Simulation summary

Ru4NiAl5 in P4/mmm, (101) surface, 11.7 Å film; r²SCAN; density of states within about 0.2 eV of the Fermi energy: 0.648 states/eV per atom
IrCoCuAl in F-43m, (110) surface plane, d$_{slab}$ = 4.1 Å; GGA-PBEsol; density of states within about 0.2 eV of the Fermi energy: 1.302 states/eV per atom; spin polarisation near the Fermi level: -65.84 %; maximum site-projected spin moment: 1.558 μB
CsCl-type MgTb; mBEEF; density of states within about 0.2 eV of the Fermi energy: 3.570 states/eV per atom; Fermi-surface average of v$_F$: 0.910 10⁵ m/s; spin polarisation near the Fermi level: -74.84 %; maximum site-projected spin moment: 5.840 μB [observed: ordered moment = 7.34 μB (for Tb, 4.2 K, neutron diffraction)]
LiMoOsAl in F-43m, (110) surface plane, d$_{slab}$ = 6.4 Å; GGA-PBEsol; density of states within about 0.2 eV of the Fermi energy: 0.926 states/eV per atom